Simulation summary

r²SCAN+U gives ZrMoO4 in I41/amd, No. 141 (remark: has imaginary modes; without LO-TO splitting) a maximum zone-center phonon frequency (no LO-TO splitting) of 687 1/cm.

r²SCAN+U gives Ba3MgU2O9 in P-3m1 (remark: has imaginary modes; without LO-TO splitting) a maximum zone-center phonon frequency (no LO-TO splitting) of 768 1/cm.

r2SCAN predicts that Nd2(SO4)3 in C2/c (remark: without LO-TO splitting) has a maximum zone-center phonon frequency (no LO-TO splitting) of 1292 1/cm.

r2SCAN gives UO2(IO3)2 in P21/c, No. 14 (remark: without LO-TO splitting) a maximum zone-center phonon frequency (no LO-TO splitting) of 909 1/cm.

r2SCAN gives CaGaB3O7 in Cmme, No. 67 (remark: without LO-TO splitting) a maximum zone-center phonon frequency (no LO-TO splitting) of 1210 1/cm.

r²SCAN+U+rVV10 predicts that VF3·3H2O in R3m, No. 160 (remark: without LO-TO splitting) has a maximum zone-center phonon frequency (no LO-TO splitting) of 3335 1/cm.

r²SCAN+rVV10 gives Ag2IF·H2O in P21, No. 4 (remark: without LO-TO splitting) a maximum zone-center phonon frequency (no LO-TO splitting) of 3227 1/cm.

r2SCAN gives TbIr2B2 in Fddd (remark: has imaginary modes; without LO-TO splitting) a maximum zone-center phonon frequency (no LO-TO splitting) of 836 1/cm.

r2SCAN gives YAl7N8 in Cm (remark: without LO-TO splitting) a maximum zone-center phonon frequency (no LO-TO splitting) of 777 1/cm.

r²SCAN+rVV10 predicts that Hg3Se2S in Cmc21, No. 36 (remark: without LO-TO splitting) has a maximum zone-center phonon frequency (no LO-TO splitting) of 265 1/cm.

r²SCAN+U predicts that Sr4Ni3O9 in P321, No. 150 (remark: without LO-TO splitting) has a maximum zone-center phonon frequency (no LO-TO splitting) of 674 1/cm.

r2SCAN predicts that CaZnO2 in Pna21, No. 33 (remark: without LO-TO splitting) has a maximum zone-center phonon frequency (no LO-TO splitting) of 563 1/cm.

r²SCAN+U+rVV10 predicts that Mn4SiO4(TeO3)Br2 in P21/m, No. 11 (remark: without LO-TO splitting) has a maximum zone-center phonon frequency (no LO-TO splitting) of 927 1/cm.

r²SCAN+U gives Zn3V4(PO4)6 in P-1, No. 2 (remark: without LO-TO splitting) a maximum zone-center phonon frequency (no LO-TO splitting) of 1212 1/cm.

r2SCAN predicts that CdGeAsP in Cc (remark: without LO-TO splitting) has a maximum zone-center phonon frequency (no LO-TO splitting) of 367 1/cm.

PBEsol+U predicts that MnAl2O4 spinel (remark: without LO-TO splitting) has a maximum zone-center phonon frequency (no LO-TO splitting) of 754 1/cm. When it is measured, the highest zone-centre phonon is 775 cm⁻¹ (single crystal, Raman).